Calculated properties

## Pd2CuGa (P4/mmm, No. 123), -1.6% biaxial strain in the (001) plane
DFT-PBEsol results
average volume per atom: 13.4 A^3/atom

## Nb2Co4Al3 (P-3m1, No. 164)
DFT-r2SCAN results
average volume per atom: 13.4 A^3/atom

## YTiF6 (Fm-3m, No. 225), -1% biaxial strain in the (110) plane
DFT-PBEsol results
average volume per atom: 17.3 A^3/atom

## Si (C2/m), +1.2% biaxial strain in the (010) plane
DFT-PBEsol results
average volume per atom: 21.2 A^3/atom
measured: unstrained Si (Fd-3m): volume 20.02 Å³/atom (300 K, diffraction)